Calculated properties

Rb₃MnCu₂F₉ (P4/mmm, tetragonal) was studied in PBE+U, where its total magnetic moment per atom equals 0.20 μB per atom.

Within DFT-PBE, V₂Rh₃Sn₂As (Pbam, orthorhombic) is found to have a total magnetic moment per atom of 0.00 μB per atom.

Within DFT (LDA), Mo₂Co (Fm3̄m, cubic) (at 2.5 gigapascals) (remark: not the ground state; doubtful) is found to have a total magnetic moment per atom of 0.00 μB per atom.

Cs2FeGaS4 (C2) (-3% biaxial strain in the (001) plane) was studied in DFT (LDA), where its total magnetic moment per atom equals 0.00 μB per atom.

KNaCr2Se4 (C2/m) (spins alternating (001) planes) was studied in optB86b-vdW+U, where its total magnetic moment per atom equals 0.00 μB per atom.

ScVAs₂ (R3̄m, rhombohedral) was studied in DFT-PBE, where its total magnetic moment per atom equals 0.41 μB per atom.

Within DFT-PBEsol, Heusler MnNi₂Sn (Fm3̄m, cubic) is found to have a total magnetic moment per atom of 0.99 μB per atom. In experiments on MnNi2Sn (Fm-3m), the saturation moment per atom is 1.002 μB (low-temperature magnetization).

CdNiCl₄ (I4̄, tetragonal) was studied in PBE+U, where its total magnetic moment per atom equals 0.33 μB per atom.

MoCr₃O₈ (P2/m, monoclinic) was studied in LAK, where its total magnetic moment per atom equals 0.62 μB per atom.

FeInO₃ (R32, rhombohedral) was studied in DFT-PBEsol, where its total magnetic moment per atom equals 0.00 μB per atom.

Fe₂CoPt (Amm2, orthorhombic) was studied in DFT (LDA), where its total magnetic moment per atom equals 1.81 μB per atom.

VSn2Se6 (P-3m1) was studied in DFT-PBEsol, where its total magnetic moment per atom equals 0.13 μB per atom.

Within DFT-PBE, Nb₇Fe₆C₈ (P6/m, hexagonal) is found to have a total magnetic moment per atom of 0.26 μB per atom.

CrTiCN (R3m) was studied in DFT-PBEsol (remark: doubtful), where its total magnetic moment per atom equals 0.45 μB per atom.

ReWS3Se (P3m1) was studied in vdW-DF-cx, where its total magnetic moment per atom equals 0.09 μB per atom.

Within DFT-PBE, Sr₂NbRuO₆ (P4/mbm, tetragonal) is found to have a total magnetic moment per atom of 0.11 μB per atom.